Computed values

GeI$_{3}$ in No. 148; r2SCAN+rVV10; magnetic moment 0.00 μB per atom
Hf$_{2}$S in No. 194; r2SCAN meta-GGA; magnetic moment 0.00 μB per atom
Ca$_{3}$V$_{2}$O$_{7}$ in No. 4; r2SCAN+U (remark: the magnetic order is undecided); magnetic moment 0.17 μB per atom
Fe3Ga4 in C2/m; r2SCAN meta-GGA; magnetic moment 0.00 μB per atom; vs experiment: net moment = 0.643 μB/atom (at a low temperature, from the saturation magnetisation, on a single crystal)
Mg$_{4}$HgS$_{5}$ in No. 160; HSE06 hybrid DFT; magnetic moment 0.00 μB per atom
HfNbC2 in R-3m; r2SCAN meta-GGA; magnetic moment 0.00 μB per atom
BaTe3 in P-421m; r2SCAN meta-GGA; magnetic moment 0.00 μB per atom
As4S in Pmma; r2SCAN meta-GGA; magnetic moment 0.00 μB per atom
Ca3Ni7B2 in R-3m; r2SCAN meta-GGA; magnetic moment 0.00 μB per atom
CaMg$_{2}$As$_{2}$ in No. 164; HSE06 hybrid DFT; magnetic moment 0.00 μB per atom
LaZnPO in No. 129; HSE06 hybrid DFT; magnetic moment 0.00 μB per atom
CsCa(N3)3·H2O in P-1; r2SCAN meta-GGA; magnetic moment 0.00 μB per atom
Sr2MgH6 in P-3m1; r2SCAN meta-GGA; magnetic moment 0.00 μB per atom
Ga$_{4}$VO$_{8}$ in No. 12; HSE06 hybrid DFT (remark: the magnetic order is undecided); magnetic moment 0.08 μB per atom
Ti$_{4}$AlC$_{3}$ in No. 194; r2SCAN meta-GGA; magnetic moment 0.00 μB per atom
HfZr$_{2}$C$_{3}$ in No. 164; OFR2; magnetic moment 0.00 μB per atom
SrLa2Y2O7 in Cmcm; HSE06 hybrid DFT; magnetic moment 0.00 μB per atom
Sr$_{3}$As$_{2}$O$_{6}$ in No. 2; r2SCAN meta-GGA; magnetic moment 0.00 μB per atom
CaScAs in No. 139; r2SCAN meta-GGA (remark: the magnetic order is undecided); magnetic moment 0.24 μB per atom
PtSnTe in No. 198; r2SCAN meta-GGA; magnetic moment 0.00 μB per atom
FeNiSi in No. 62; r2SCAN meta-GGA; magnetic moment 0.00 μB per atom
CaAgF$_{3}$ in No. 161; r2SCAN meta-GGA; magnetic moment 0.00 μB per atom
Rb$_{2}$SnO$_{2}$ in No. 2; r2SCAN+rVV10; magnetic moment 0.00 μB per atom
humboldtine (FeC$_{2}$O$_{4}$·2H$_{2}$O); r2SCAN+rVV10; magnetic moment 0.00 μB per atom
K$_{2}$LiMnH$_{6}$ in No. 225; r2SCAN meta-GGA; magnetic moment 0.20 μB per atom
BaMnGaF$_{7}$ in No. 15; r2SCAN+U; magnetic moment 0.00 μB per atom
Li$_{2}$NbO$_{3}$ in No. 71; r2SCAN meta-GGA; magnetic moment 0.00 μB per atom
Fe4Ni15Rh in P4/mmm; r2SCAN meta-GGA; magnetic moment 1.23 μB per atom
orthorhombic GeS in No. 62; rev-vdW-DF2; magnetic moment 0.00 μB per atom
SrPdIn3 in Pnma; r2SCAN meta-GGA; magnetic moment 0.00 μB per atom
K$_{5}$Te$_{3}$ in No. 87; r2SCAN meta-GGA; magnetic moment 0.00 μB per atom
Rh$_{2}$CuZn$_{3}$ in No. 65; r2SCAN meta-GGA; magnetic moment 0.00 μB per atom